At the hybrid DFT (HSE06) level, MnNiCl4 in Cmmm shows a net magnetization of 0.50 Bohr magnetons per atom.
At the DFT (r2SCAN) level, LuTeVO6 in P-31c shows a net magnetization of 0.00 Bohr magnetons per atom.
At the LDA+U level, VTiO4 in P-421m shows a net magnetization of 0.17 Bohr magnetons per atom.
At the DFT (r2SCAN) level, Au7Fe in Im-3m shows a net magnetization of 0.42 Bohr magnetons per atom.
At the DFT (PBEsol) level, Ni2Pt3Fe5 in P4/mmm (-1.5% biaxial strain in the (100) plane) shows a net magnetization of 1.59 Bohr magnetons per atom.
According to DFT (PBEsol), Mn2PI in R-3m has a net magnetization of 0.00 Bohr magnetons per atom.
At the PW91 level, YFe5 in P6/mmm shows a net magnetization of 1.46 Bohr magnetons per atom.
According to DFT (r2SCAN), AlCo2O4 in Imma (remark: not the ground state) has a net magnetization of 0.71 Bohr magnetons per atom.
According to DFT (PBEsol), WCrO4 in P-421m (+1.5% biaxial strain in the (110) plane) has a net magnetization of 0.00 Bohr magnetons per atom.
Measurements on NiPtCoFe (alloy, Fm-3m) at ambient pressure find a saturation moment per atom of 1.452 μB (50 K, isothermal magnetization). According to WC, NiPtCoFe in Pmmm (at 4.5 GPa) has a net magnetization of 1.37 Bohr magnetons per atom.
At the DFT (PBE) level, Ni7Ca2Li in P-4m2 shows a net magnetization of 0.23 Bohr magnetons per atom.
According to DFT (PBEsol), CrMoSi2 in P21 (-0.8% biaxial strain in the (001) plane) (remark: doubtful) has a net magnetization of 0.05 Bohr magnetons per atom.